potassium periodate (space group I41/a, #88) / HSE06 / formation enthalpy: -0.62 eV per atom [expt.: formation enthalpy = -467.2 kJ/mol, or -0.807 eV/atom (298 K)]
Pb7Ti16O46(CO2) (space group C2/m) / B3LYP / formation enthalpy: -2.48 eV per atom
alpha-SnO (space group P4/nmm) / r2SCAN+rVV10 / formation enthalpy: -1.43 eV per atom [expt.: formation enthalpy = -68.4 kcal/mol (single crystal, 298 K)]
Ca3Ga11 intermetallic (space group Immm, #71) / r2SCAN / formation enthalpy: -0.39 eV per atom
cobalt rhodium cadmium arsenide Co23Rh24CdAs24 (space group Pm, #6) / r2SCAN / formation enthalpy: -0.22 eV per atom
dicalcium ruthenate (space group P21/c, #14) / r2SCAN / formation enthalpy: -2.38 eV per atom
copper magnesium indium sulfide Cu2MgIn2S5 (space group Cm, #8) / r2SCAN / formation enthalpy: -0.82 eV per atom
rock-salt yttrium monosulfide, non-spin-polarized / r2SCAN+rVV10 / formation enthalpy: -2.31 eV per atom
scandium molybdenum nitride Sc3MoN4 (space group P2/c, #13) / r2SCAN / formation enthalpy: -1.78 eV per atom
barium europium fluoride BaEuF5 (space group C2/c, #15) / r2SCAN / formation enthalpy: -4.10 eV per atom
ZnAl2S4 (space group Fd-3m) / r2SCAN+rVV10 / formation enthalpy: -1.22 eV per atom
Nb5B6 (space group Cmmm) / r2SCAN+rVV10 / formation enthalpy: -0.86 eV per atom
Be16PbSi15As16P16 (space group P1) / r2SCANh / formation enthalpy: -0.36 eV per atom
Cl2 Cu2 Te1 (space group R3, #146) / r2SCAN+rVV10 / formation enthalpy: -0.46 eV per atom
Ba3In2 intermetallic (space group C2/c, #15) / r2SCAN+rVV10 / formation enthalpy: -0.51 eV per atom
Mg4ZnSe5 (space group R3m) / HSE06 / formation enthalpy: -1.30 eV per atom
LaYMg6 intermetallic (space group R-3m, #166) / r2SCAN / formation enthalpy: -0.12 eV per atom
CrAu5 (space group Cmmm) / r2SCAN / formation enthalpy: -0.06 eV per atom
orthorhombic dicalcium silicide / r2SCAN / formation enthalpy: -0.55 eV per atom [expt.: formation enthalpy = -168 kJ/mol (powder, 298 K, Knudsen effusion mass spectrometry and microbalance)]
Co2GeO4 (space group Fd-3m) / r2SCAN+U / formation enthalpy: -1.59 eV per atom
Be1 Cu2 Ge1 S4 (space group I-4, #82) / r2SCAN / formation enthalpy: -0.62 eV per atom
α-NaOH (space group Cmcm) / r2SCAN+rVV10 / formation enthalpy: -1.46 eV per atom [expt.: formation enthalpy = -427 kJ/mol (298 K)]
lanthanum bismuth oxide La3BiO2 (space group C2/m, #12) / r2SCAN+rVV10 / formation enthalpy: -2.42 eV per atom
Sr4TiN4 (space group P-1) / r2SCAN / formation enthalpy: -1.15 eV per atom